When Mg2SiO4 (spinel, Fd-3m) is measured, the highest zone-centre phonon is 837 cm⁻¹ (powder, micro-Raman). With GGA-PBEsol, we obtain for Mg2SiO4 (Fddd) (remark: without LO-TO splitting) a top zone-centre optical mode of 967 1/cm.
Calculations on La4CS2 (Cmmm) with r²SCAN+SOC yield a formation energy of -1.50 eV/atom.
Calculations on Hf<sub>3</sub>N<sub>4</sub>Zr (I4/mmm, tetragonal) with r²SCAN yield a volume of 11.7 A^3/atom.
With HSE, we obtain for Ta4Nb4MnFe (Cmmm) a calculated energy band gap of 0.00 eV.
Experimentally, PbTe (rocksalt, Fm-3m) has a highest zone-centre phonon of 25.81 cm⁻¹ (single crystal, 100 K, inelastic neutron scattering). Calculations on lead telluride (P6<sub>3</sub>/mmc, hexagonal) with GFN1-xTB (tight binding) (remark: without LO-TO splitting) yield a top zone-centre optical mode of 162 1/cm.
Calculations on Cs2KIrH6 (Fm-3m) with r²SCAN+SOC yield a CBM effective mass of 0.83 m0.
In the lab, unstrained BaTiO3 (P4mm) shows a density of 5.9 g/cm³. In the lab, unstrained BaTiO3 (R3m) shows a = 5.655, c = 6.955 Å (diffraction). With r²SCAN, we obtain for rhombohedral BaTiO3 (R3m) (+0.5% uniaxial strain along [11-20]) a c of 6.978 angstrom, a volumetric mass density of 5.950 g/cm^3, an average nearest-neighbour interatomic distance of 2.065 angstrom, a distance from titanium to the closest atom in its first coordination shell of 1.879 angstrom, a maximum first-shell Ti–neighbour separation r<sub>max</sub> of 2.164 angstrom and an avg. transverse strain ε<sub>T</sub> of -0.148 %.
Calculations on PtSSe (C2/m, monoclinic) ((100) in-plane biaxial strain of +2.4%, no out-of-plane cell relaxation) with DD-RSH-CAM yield a calculated min. direct gap of 1.476 eV.
With MACE-MPA-0 (machine-learned potential), we obtain for B<sub>3</sub>CW<sub>6</sub> (Amm2, orthorhombic) a volume of 11.3 A^3/atom.
Calculations on CuGa<sub>2</sub>LaMg (I-4m2, tetragonal) with GGA-PBEsol yield a formation energy of -0.41 eV/atom.
With r²SCAN+SOC, we obtain for AuCuGa (P3m1, trigonal) (remark: doubtful: it includes the strain energy of another functional's geometry) a formation energy of -0.05 eV/atom.
Calculations on AgCa<sub>6</sub>Pt (Amm2, orthorhombic) with HSE yield a θ<sub>D</sub> from elastic constants of 177.7 K.
Calculations on AlPt<sub>3</sub> (Pm-3m, cubic) ((110) in-plane biaxial strain of +0.8%) with r²SCAN (remark: without LO-TO splitting) yield a top zone-centre optical mode of 210 1/cm.
As measured, SrO2 (I4/mmm) has a volume of 13.76 Å³/atom (diffraction). Calculations on strontium peroxide (Immm, orthorhombic) with LDA yield a volume of 14.4 A^3/atom.
Calculations on Cd<sub>5</sub>MgTe<sub>7</sub>Zn (Cm, monoclinic) with r²SCAN yield a directional harmonic mean hole mass ⟨1/m<sub>h</sub>*⟩⁻¹ of 0.279 m0, a shear modulus (VRH average) of 15.10 GPa, a polycrystalline Young's modulus (Hill) of 40.32 GPa, a highest Gamma-point phonon wavenumber of the calculated cell of 253.8 1/cm, an energy relative to the composition-weighted average of Mg<sub>2</sub>Cd<sub>5</sub>Te<sub>7</sub> and Zn<sub>2</sub>Cd<sub>5</sub>Te<sub>7</sub> in their Imm2 forms of 1.065 meV per atom and a polycrystalline Poisson's ratio ν (Hill average) of 0.336.
Calculations on MoV2S6 (R-3) with rVV10 yield a volumetric mass density of 4.036 g/cm^3, an average nearest-neighbour interatomic distance of 2.383 angstrom, an a-axis length of 5.603 angstrom, a c of 17.72 angstrom and an average nearest-neighbor distance at the 6-coordinate V site of 2.378 angstrom.